SrSnO3 in Pm-3m, on the lattice of SrTiO3 by DFT (r2SCAN) => nearest-neighbor distance averaged over all atoms 2.119 Å, ⟨d⟩ from the Sn site to its 6 NNs 1.957 Å
WMo3S4Se4 in #8, ε = +4.5% along [001], all other strain components zero by PBE+D3(BJ) => nearest-neighbor distance averaged over all atoms 2.455 Å, shortest W nearest-neighbour distance 2.422 Å, longest W–X distance (X = first-shell neighbor) 2.535 Å
KBiO2 in #99, same cell size and shape as AgBiO2 by DFT-PBEsol => nearest-neighbor distance averaged over all atoms 2.258 Å, ⟨d⟩ from the K site to its 4 NNs 2.517 Å
Bi2O2Se in I4/mmm, +1.6% biaxial strain in the (110) plane, other dimensions held by DFT-PBEsol => nearest-neighbor distance averaged over all atoms 2.522 Å, shortest Se nearest-neighbour distance 3.289 Å, longest Se–X distance (X = first-shell neighbor) 3.908 Å
MoSiO4 in #65, same cell size and shape as MoGeO4 by DFT-PBE => nearest-neighbor distance averaged over all atoms 1.894 Å, ⟨d⟩ from the Si site to its 6 NNs 1.864 Å
HgZnTe2 in R3m, +2% biaxial strain in the (11-20) plane, other dimensions held by DFT-PBEsol => nearest-neighbor distance averaged over all atoms 2.731 Å, shortest Hg nearest-neighbour distance 2.814 Å, longest Hg–X distance (X = first-shell neighbor) 2.845 Å
SnS in #225, same cell size and shape as GeS by DFT-PBEsol => nearest-neighbor distance averaged over all atoms 2.666 Å, ⟨d⟩ from the Sn site to its 6 NNs 2.666 Å
InAlP2 in #160, +2% biaxial strain parallel to (0001), zero out-of-plane strain by DFT-PBE => nearest-neighbor distance averaged over all atoms 2.468 Å, shortest In nearest-neighbour distance 2.558 Å, longest In–X distance (X = first-shell neighbor) 2.605 Å
La3YO6 in Cm, +2% biaxial strain in the (001) plane, other dimensions held by DFT-PBEsol => nearest-neighbor distance averaged over all atoms 2.345 Å, shortest Y nearest-neighbour distance 2.223 Å, longest Y–X distance (X = first-shell neighbor) 2.827 Å
alpha-quartz BeF2 in P3121, +1.5% shear strain between [11-20] and [0001] by DFT-PBE => nearest-neighbor distance averaged over all atoms 1.563 Å, shortest F nearest-neighbour distance 1.561 Å, longest F–X distance (X = first-shell neighbor) 1.568 Å
TaWSi4 in C2/m, +2.4% biaxial strain in the (010) plane, other dimensions held by DFT-PBE => nearest-neighbor distance averaged over all atoms 2.685 Å, shortest Si nearest-neighbour distance 2.678 Å, longest Si–X distance (X = first-shell neighbor) 2.756 Å
GeSi7 in R3, +2.4% biaxial strain in the (0001) plane, other dimensions held by DFT-PBEsol => nearest-neighbor distance averaged over all atoms 2.363 Å, shortest Si nearest-neighbour distance 2.347 Å, longest Si–X distance (X = first-shell neighbor) 2.471 Å
Nb2Mo2O11 in #166, same cell size and shape as V2Mo2O11 by PBE+D3(BJ) => nearest-neighbor distance averaged over all atoms 1.793 Å, ⟨d⟩ from the Nb site to its 6 NNs 1.947 Å
PbO, sheet by DFT-PBE => nearest-neighbor distance averaged over all atoms 2.344 Å, out-of-plane distance between the outermost atoms 2.397 Å
rutile-type CoF2, sheared by +4.5% between the [100] and [001] axes by DFT-PBEsol => nearest-neighbor distance averaged over all atoms 1.977 Å, shortest Co nearest-neighbour distance 1.977 Å, longest Co–X distance (X = first-shell neighbor) 2.063 Å
rock-salt PbTe in #225, +2.4% biaxial strain parallel to (111), zero out-of-plane strain by DFT (LDA) => nearest-neighbor distance averaged over all atoms 3.246 Å, shortest Te nearest-neighbour distance 3.246 Å, longest Te–X distance (X = first-shell neighbor) 3.246 Å
Zr2HfCN2 in #156, same cell size and shape as Ti2HfCN2 by DFT-PBE => nearest-neighbor distance averaged over all atoms 2.186 Å, ⟨d⟩ from the Zr site to its 6 NNs 2.199 Å
Hg3S2Se in #164, same cell size and shape as Pb3S2Se by DFT-PBEsol => nearest-neighbor distance averaged over all atoms 2.966 Å, ⟨d⟩ from the Hg site to its 6 NNs 2.984 Å
Yb3SnO in #221 by DFT-PBEsol (remark: doubtful) => nearest-neighbor distance averaged over all atoms 2.522 Å, lattice parameter along the a axis 4.658 Å, ⟨d⟩ from the Yb site to its 2 NNs 2.329 Å [measured: a = 4.837 Å (diffraction)]
AgIn4AuSn4 in #5, +2.4% biaxial strain parallel to (010), zero out-of-plane strain by DFT-PBEsol => nearest-neighbor distance averaged over all atoms 2.875 Å, shortest Ag nearest-neighbour distance 2.879 Å, longest Ag–X distance (X = first-shell neighbor) 2.915 Å
TaS2, sheet by DFT-PBEsol => nearest-neighbor distance averaged over all atoms 2.461 Å, out-of-plane distance between the outermost atoms 3.071 Å, lattice parameter along the a axis 3.330 Å, ⟨d⟩ from the Ta site to its 6 NNs 2.461 Å
Ta2Nb2Mo2C3 in #12, +3% biaxial strain parallel to (001), zero out-of-plane strain by DFT-PBEsol => nearest-neighbor distance averaged over all atoms 2.154 Å, shortest Mo nearest-neighbour distance 2.144 Å, longest Mo–X distance (X = first-shell neighbor) 2.164 Å
ScTaO4 in #115, same cell size and shape as LuTaO4 by DFT (LDA) => nearest-neighbor distance averaged over all atoms 2.017 Å, ⟨d⟩ from the Sc site to its 8 NNs 2.235 Å
CrFeN2 in #115, same cell size and shape as VFeN2 by DFT-PBEsol => nearest-neighbor distance averaged over all atoms 1.856 Å, ⟨d⟩ from the Cr site to its 4 NNs 1.864 Å
HfZrC2 in #166, sheared by +1.5% between the [1-100] and [0001] axes by DFT-PBE => nearest-neighbor distance averaged over all atoms 2.318 Å, shortest C nearest-neighbour distance 2.312 Å, longest C–X distance (X = first-shell neighbor) 2.359 Å
LiMnO2 in #13, sheared by +3% between the [001] and [010] axes by DFT-PBE => nearest-neighbor distance averaged over all atoms 1.950 Å, shortest Mn nearest-neighbour distance 1.903 Å, longest Mn–X distance (X = first-shell neighbor) 1.946 Å
CaMg4Y in P-6m2, +1.6% biaxial strain in the (0001) plane, other dimensions held by DFT-PBEsol => nearest-neighbor distance averaged over all atoms 3.199 Å, shortest Y nearest-neighbour distance 3.555 Å, longest Y–X distance (X = first-shell neighbor) 3.792 Å
L12 TiPt3 in Pm-3m, +2.4% biaxial strain in the (001) plane, other dimensions held by DFT (r2SCAN) => nearest-neighbor distance averaged over all atoms 2.809 Å, shortest Ti nearest-neighbour distance 2.809 Å, longest Ti–X distance (X = first-shell neighbor) 2.842 Å
HfNb2CN2 in #156, +2% biaxial strain parallel to (11-20), zero out-of-plane strain by DFT (r2SCAN) => nearest-neighbor distance averaged over all atoms 2.245 Å, shortest N nearest-neighbour distance 2.217 Å, longest N–X distance (X = first-shell neighbor) 2.311 Å
BaFe2PbO6 in #123, -2.4% biaxial strain parallel to (001), zero out-of-plane strain by DFT-PBEsol => nearest-neighbor distance averaged over all atoms 2.050 Å, shortest Ba nearest-neighbour distance 2.668 Å, longest Ba–X distance (X = first-shell neighbor) 2.727 Å
Cu2PdSn in #216, same cell size and shape as Cu2NiSn by DFT-PBEsol => nearest-neighbor distance averaged over all atoms 2.585 Å, ⟨d⟩ from the Pd site to its 8 NNs 2.585 Å
CdSnSe2 in #99, same cell size and shape as CdSnS2 by rev-vdW-DF2 => nearest-neighbor distance averaged over all atoms 2.780 Å, ⟨d⟩ from the Se site to its 4 NNs 2.819 Å